Within Stillinger-Weber (force field), a 2D sheet of ordered W0.5Mo0.5S2 (uniaxial strain εyy = +1%, y in-plane and ⊥ shortest lattice vector) (remark: without LO-TO splitting) is found to have a highest optical phonon frequency at Γ of 498 cm⁻¹. Within DFT-PBEsol, K4Cl3Br (R-3m) is found to have an electron effective mass of 0.42 m0. Sn2GaY2Sb (Amm2) was studied in PET-OMAD-S (machine-learned potential), where its mean atomic volume equals 24.6 Å³/atom. TiO2 (P42/mnm) (at the lattice parameters of SnO2) was studied in DFT-HSE06, where its computed bandgap energy equals 2.81 eV. When unstrained TiO2 (tetragonal) is measured, the band gap is 3.05 eV. Within DFT-HSE06, SnHfI8 (P2) is found to have a computed minimum vertical band gap of 1.321 eV. Si3P4 (P31c) was studied in PBE+D3, where its reciprocal of the direction-averaged inverse hole effective mass equals 1.538 m0. Hg3SO6 (P3121) (+1.2% biaxial strain in the (0001) plane) was studied in PET-OMat-S+D3(BJ) (machine-learned potential), where its strain energy Es equals 2.085 meV atom⁻¹ and its mean in-plane normal stress in the tension-positive convention equals 1.807 GPa. Within DFT-PBE, Cu2NF (P-4m2) is found to have a unit cell dimension a of 2.941 Å, a c-axis length of 5.603 Å, a mass density of 5.486 g cm⁻³, a ⟨dNN⟩ of 1.961 Å, a distance from copper to the closest atom in its first coordination shell of 1.885 Å and a maximum first-shell bond length around copper of 1.885 Å. MoHfN2 (P-3m1) ((0001)-plane biaxial strain: -3%) was studied in DFT-PBE, where its electronic density of states near the Fermi level (within about 0.2 eV) equals 0.231 states/eV per atom, its mean magnitude of the group velocity on the Fermi surface equals 3.971 10⁵ m/s, its strain energy Es equals 36.69 meV atom⁻¹ and its mean in-plane normal stress in the tension-positive convention equals -18.85 GPa. Within RPBE, hcp Mg (P63/mmc) (at 0.5 GPa) is found to have a mean atomic volume of 23.3 Å³/atom. Experiment gives Mg (P63/mmc) at ambient pressure a volume of 23.24 Å³/atom (diffraction). Within SevenNet-l3i5 (machine-learned potential), H3Cu2O3Cl (R-3m) is found to have a formation enthalpy of -0.76 eV/atom. Measurements on Cu4Cl2(OH)6 (atacamite, Pnma) find a formation enthalpy of -396.2 kcal/mol. Within MACE-MPA-0 (machine-learned potential), MnPdPt2 (P4mm) is found to have an isotropic shear modulus μ (Hill approximation) of 63.51 GPa, a Young's modulus (Voigt–Reuss–Hill average) of 171.3 GPa, an elastic stiffness coefficient c11 of 279.6 GPa, an elastic stiffness coefficient c12 of 112.2 GPa, an elastic stiffness coefficient c13 of 169.5 GPa and an elastic stiffness coefficient c33 of 242.7 GPa. Within AM05, a 2D sheet of InS (uniaxial ε = +2.4% along the shortest lattice translation) (remark: doubtful) is found to have a reciprocal of the direction-averaged inverse hole effective mass of 3.246 m0. Within SevenNet-l3i5+D3(BJ) (machine-learned potential), AgLi3F4 (R-3m) is found to have a bulk modulus K of 75 GPa. Within PBE+D3(BJ), MoW2S4Se2 (P3m1) (-2% [0001] uniaxial strain) is found to have a reciprocal of the direction-averaged inverse hole effective mass of 0.625 m0, a strain energy Es of 1.628 meV atom⁻¹ and a longitudinal stress in uniaxial tension (+) or compression (−) of -1.354 GPa. Within DFT-PBEsol, a 2D sheet of Al2ZnS4 (remark: doubtful) is found to have a work function φ of 6.55 eV. Within DFT-PBE, Sn2HfPb3O9 (Cmmm) (remark: doubtful) is found to have a reciprocal of the direction-averaged inverse hole effective mass of 1.691 m0. SnAl2Ga2O8 (C2/m) ((001)-plane biaxial strain: -1%) was studied in SevenNet-0 (machine-learned potential), where its mean atomic volume equals 11.2 Å³/atom. A 2D sheet of NbS2 was studied in PET-OMat-S (machine-learned potential), where its minimum optical phonon frequency ω_min at the Γ point (imaginary modes negative) equals 181.0 cm⁻¹. Ni4YNaSi2 (P-6m2) was studied in DFT-PBEsol, where its formation enthalpy equals -0.46 eV/atom. Within r²SCAN+D3(BJ)-ATM, beta′-ZnAg (Pm-3m) is found to have a mean atomic volume of 15.3 Å³/atom. In the lab, it shows a volume of 15.72 Å³/atom (diffraction). Within DFT-r2SCAN, B2 ThSb is found to have an electronic density of states near the Fermi level (within about 0.2 eV) of 0.921 states/eV per atom and a mean magnitude of the group velocity on the Fermi surface of 4.312 10⁵ m/s. Within DFT-PBEsol, ScNbO4 (P-4m2) is found to have a unit cell dimension a of 3.482 Å, a c-axis length of 5.159 Å, a mass density of 5.360 g cm⁻³ and a ⟨dNN⟩ of 2.006 Å. Within DFT (LDA), H2CdO2 (Cm) is found to have a formation enthalpy of -1.37 eV/atom. Experiment gives H2CdO2 (P-3m1) a formation enthalpy of -560.7 kJ/mol (298.15 K, precipitated).